Calculated properties

1. MgSn2O3 (Pnma): r²SCAN a-axis lattice thermal conductivity at 300 K (r2SCAN, phonon BTE) 2.75 W/m-K, κph(300 K) parallel to b from the Peierls–Boltzmann equation at the r²SCAN level 6.33 W/m-K, lattice thermal conductivity κL in the c direction at 300 K from the phonon BTE with the r2SCAN functional 2.94 W/m-K, Λ at κ_cum/κL = 0.5 (r2SCAN phonon BTE, 300 K) 25.5 nm, directionally averaged lattice thermal conductivity κl at 300 K for a monoisotopic composition (Peierls–Boltzmann equation, r2SCAN) 4.07 W/m-K, four-phonon scattering rate of heat-carrying phonons normalized to their total rate at 300 K (Boltzmann equation, r2SCAN functional) 10.0 %
2. PdTeBr2 (110) surface (P-1): r2SCAN+rVV10 γ_surf 0.25 J/m²
3. Dy (dysprosium) (P63/mmc): optB86b-vdW crystallographic density Dx 8.98 g/cm³, E_compound − E_competing phases 6 meV atom⁻¹, N(EF) 1.30 per eV per atom [expt.: Dy (hcp, P63/mmc): density 8.55 g/cm³ (298 K)]
4. nickel vanadium fluoride (NiVF6) (R-3): r2SCAN+U B0 31 GPa
5. Cs2Re2S5 (R-3c): r2SCAN+rVV10 volume per atom 28.7 Å3/atom [expt.: volume 29.16 Å³/atom (diffraction)]
6. ZrLi2TeO6 (R3): PBE0 theoretical E_gap 5.75 eV [expt.: band gap 4.08 eV]
7. Os-Sn compound OsSn (P213), temperature: 300, mass of: Sn, mass: 72.6: Boltzmann equation in r2SCAN, with Sn's mass set to 72.6 wave-like tunneling fraction of the lattice thermal conductivity at 300 K from the Boltzmann transport equation in r2SCAN with the mass of one element altered 2.84 %, 4-phonon to total scattering rate ratio τ_4ph⁻¹/τ_tot⁻¹ for heat-carrying modes with one element's mass rescaled (phonon BTE, r2SCAN, 300 K) 4.6 %, phonon MFP at 50% κL accumulation at 300 K from the r2SCAN BTE with the atomic mass of one element modified 29.3 nm, κL along a at 300 K (BTE, r2SCAN, one element's mass modified) 3.86 W/m-K, b-direction κph at 300 K from the Peierls–Boltzmann equation at the r²SCAN level, with one element assigned a different atomic mass 3.86 W/m-K, κL along c at 300 K (r2SCAN BTE, mass of one atomic species changed) 3.86 W/m-K
8. ScAsTe (Pnma), (103) surface: r2SCAN+D4 γ_surf 0.77 J/m²